DFT results

Compound	Functional	Density [g/cm³]	Mean distance to the nearest neighbour [Å]	Lattice constant a [Å]	Lattice constant c [Å]	Mean distance from the Sr site to its 8 nearest neighbours [Å]	experiment
infinite-layer SrCuO2	DFT-PBE	5.603	2.139	3.951	3.478	2.632	a = 3.928, c = 3.433 Å; SrCuO2 (Cmcm): density = 5.32 g/cm³ (single crystal, X-ray density)